{"formula": "SiSn", "sg": "P-6m2", "xc": "DFT (r2SCAN)", "volume [Å³/atom]": 27.1}
{"formula": "ScAlN2", "sg": "P-4m2", "xc": "DFT (PBEsol)", "bulk modulus [GPa]": 169}
{"formula": "InSc2N3", "sg": "I4/mmm", "case": "+0.75% equibiaxial strain in (001)", "xc": "PET-OMat-S (machine-learned potential)", "energy relative to the unstrained cell [meV/atom]": 1.363, "mean in-plane stress, positive in tension [GPa]": 2.371}
{"formula": "RhRu3", "sg": "P-6m2", "xc": "DFT (PBEsol)", "elastic constant C13 [GPa]": 186.4, "elastic constant C33 [GPa]": 657.2, "elastic constant C44 [GPa]": 159.4, "Drude plasma energy (mean over directions) [eV]": 7.505, "Drude plasma energy (in the basal plane) [eV]": 8.020, "Drude plasma energy (along c) [eV]": 6.351}
{"formula": "hexagonal La2O3", "sg": "P-3m1", "case": "-1.2% biaxial strain in the (0001) plane", "xc": "DFT (PBEsol)", "volume [Å³/atom]": 15.8, "lab value": "unstrained La2O3 (Ia-3): volume = 18.62 Å³/atom (diffraction)"}
{"formula": "α-quartz silica", "sg": "P3121", "case": "+1% equibiaxial strain in (0001)", "xc": "DFT (PBEsol)", "energy relative to the unstrained cell [meV/atom]": 0.251, "mean in-plane stress, positive in tension [GPa]": 0.722}
{"formula": "Li4Br3Cl", "sg": "Pm-3m", "xc": "DFT (PBE)", "volume [Å³/atom]": 20.0}
{"formula": "half-Heusler MgPtSb", "sg": "F-43m", "xc": "DFT (LDA)", "elastic constant C44 [GPa]": 41.88, "Poisson's ratio (Hill average)": 0.341, "longitudinal speed of sound in a polycrystal [km/s]": 4.147, "transverse speed of sound in a polycrystal [km/s]": 2.036, "elastic Debye temperature [K]": 250.0}
{"formula": "α-germanium", "xc": "DFT (r2SCAN)", "calculated band gap [eV]": 0.29}
{"formula": "cristobalite-type boron arsenate", "sg": "I-4", "xc": "mBJ", "calculated smallest direct gap [eV]": 7.158}
{"formula": "GePbC2", "sg": "P-4m2", "xc": "DFT (PBEsol)", "elastic Debye temperature [K]": 443.0}
{"formula": "TaWN", "sg": "P4/nmm", "xc": "PET-OMAD-S (machine-learned potential)", "remark": "without LO-TO splitting", "highest zone-center phonon frequency [cm-1]": 615}
{"formula": "CdTi2", "sg": "I4/mmm", "xc": "DFT (PBEsol)", "elastic Debye temperature [K]": 306.5}
{"formula": "PtCuAg", "sg": "F-43m", "xc": "DFT (r2SCAN)", "formation energy [eV/atom]": 0.22}
{"formula": "NbTiCN", "sg": "I41md", "xc": "DFT (PBEsol)", "density of states within about 0.2 eV of the Fermi level [states/eV per atom]": 0.343, "shear modulus (Hill average) [GPa]": 204.0, "Young's modulus (Hill average) [GPa]": 499.4, "elastic constant C11 [GPa]": 678.0, "elastic constant C12 [GPa]": 128.3, "elastic constant C13 [GPa]": 122.7, "lab value": "NbTiCN (alloy, Fm-3m): Young's modulus = 460 GPa (sound velocity)"}
{"formula": "B2NAs", "sg": "P-4m2", "xc": "PET-OMAD-S (machine-learned potential)", "remark": "without LO-TO splitting", "highest zone-center phonon frequency [cm-1]": 825}
{"formula": "MgZn2SSe2", "sg": "I-4m2", "xc": "WC", "remark": "doubtful: it includes the strain energy of another functional's geometry", "formation energy [eV/atom]": -0.89}
{"formula": "Al2InP2N", "sg": "P3m1", "xc": "DFT (LDA)", "calculated band gap [eV]": 0.00}
{"formula": "dolomite (MgCaC2O6)", "xc": "DFT (PBEsol)", "lowest optical phonon at the zone centre (negative if imaginary) [cm⁻¹]": 150.8, "mean lattice thermal conductivity at 300 K [W/(m K)]": 6.839, "lattice thermal conductivity across the c axis at 300 K [W/(m K)]": 7.280, "lattice thermal conductivity along the c axis at 300 K [W/(m K)]": 5.957, "mean lattice thermal conductivity at 300 K with a single isotope of each element [W/(m K)]": 6.882, "lab value": "thermal conductivity = 5.52 W/(m K) (dolomite, 298 K), thermal conductivity = 4.7 W/(m K) (dolomite, single crystal, in the basal plane, 298 K), thermal conductivity = 4.3 W/(m K) (dolomite, single crystal, along c, 298 K)"}
{"formula": "Zn2SeTe", "sg": "P-4m2", "case": "+3% axial strain along [001] at fixed cross-section", "xc": "PBE0", "calculated smallest direct gap [eV]": 2.263, "lab value": "unstrained ZnSe0.5Te0.5 (alloy, F-43m): band gap = 2.12 eV"}
{"formula": "half-Heusler NiTiGe", "sg": "F-43m", "xc": "DFT (LDA)", "elastic constant C44 [GPa]": 105.3, "Poisson's ratio (Hill average)": 0.267, "longitudinal speed of sound in a polycrystal [km/s]": 6.574, "transverse speed of sound in a polycrystal [km/s]": 3.704, "elastic Debye temperature [K]": 507.2}
{"formula": "hafnium oxide", "sg": "P3221", "xc": "r2SCANh", "calculated smallest direct gap [eV]": 5.862, "lab value": "HfO2 (monoclinic, P21/c): smallest direct gap = 5.61 eV (powder, 300 K, diffuse reflectance)"}
{"formula": "alpha-gallium nitride", "case": "-1% equibiaxial strain in (0001)", "xc": "PBEsol on HSE06 bands+SOC", "electron mobility at 300 K (mean over directions) [cm²/(V s)]": 1576, "electron mobility at 300 K (in the strained plane, on average) [cm²/(V s)]": 1594, "electron mobility at 300 K (normal to the strained plane) [cm²/(V s)]": 1541, "hole mobility at 300 K (mean over directions) [cm²/(V s)]": 69.97, "hole mobility at 300 K (in the strained plane, on average) [cm²/(V s)]": 81.23, "hole mobility at 300 K (normal to the strained plane) [cm²/(V s)]": 47.47, "lab value": "unstrained GaN (wurtzite, P63mc): electron mobility = 1000 cm²/(V s), hole mobility = 30 cm²/(V s)"}
{"formula": "MgHgS2", "sg": "P-4m2", "case": "+2% biaxial strain in the (001) plane, other dimensions held", "xc": "HSE06@PBE", "calculated smallest direct gap [eV]": 2.017}